Computed values

When NaCuMnO2 (space group Pnma) is calculated with r²SCAN, the net magnetization is 0.1 μB per atom.
When CaMn2Sb2 (space group P-3m1) (-2.4% biaxial strain in the (0001) plane) is calculated with r²SCAN, the net magnetization is 0.0 μB per atom.
When Hf$_{2}$NbTiO$_{8}$ (space group No. 111) ((001) biaxial strain, ε = -0.75%) is calculated with GGA-PBEsol (remark: doubtful: the run may have ended in a false, metastable or unconverged electronic or spin state), the net magnetization is 0.0 μB per atom.
We ran GGA-PBEsol on Mn$_{6}$InGaN$_{2}$ (space group No. 123) ((001) biaxial strain, ε = -1.5%) and found that its net magnetization is 0.7 μB per atom.
When cobalt(II) oxide (space group No. 194) is calculated with GGA-PBE, the net magnetization is 0.0 μB per atom.
We ran PBE+U on AgVS$_{2}$O$_{8}$ (space group No. 12) and found that its net magnetization is 0.2 μB per atom.
When stannite Cu2CoSiS4 (+1.6% biaxial strain in the (001) plane) is calculated with HSEsol, the net magnetization is 0.0 μB per atom.
We ran TPSS on InCrO3 (space group Pna21) (spins alternating (001) planes) and found that its net magnetization is 0.0 μB per atom.
When MnBN2 (space group P-3m1) (at 8 GPa) is calculated with LDA, the net magnetization is 0.1 μB per atom.
We ran r²SCAN on Co$_{2}$PdPtCu$_{4}$ (space group No. 99) and found that its net magnetization is 0.5 μB per atom.
When nickel (space group No. 139) is calculated with AM05, the net magnetization is 0.6 μB per atom. Experiment gives Ni (fcc, Fm-3m) a saturation moment per atom of 0.616 μB (ground state, T = 0).
When VAsBr (space group No. 156) (+2% strain applied along the [1-100] axis) is calculated with r2SCAN+rVV10, the net magnetization is 0.3 μB per atom.
When GdBSiO$_{5}$ (space group No. 152) is calculated with PBE+U, the net magnetization is 0.9 μB per atom.
When TiYAl$_{2}$O$_{6}$ (space group No. 123) is calculated with r²SCAN, the net magnetization is 0.1 μB per atom.
We ran PW91 on PdNi$_{3}$ (space group No. 123) and found that its net magnetization is 0.5 μB per atom. Experiment gives Ni0.75Pd0.25 (alloy, Fm-3m) a saturation moment per atom of 0.59 μB.
When PbCr$_{2}$O$_{4}$ (space group No. 40) is calculated with r²SCAN, the net magnetization is 0.9 μB per atom.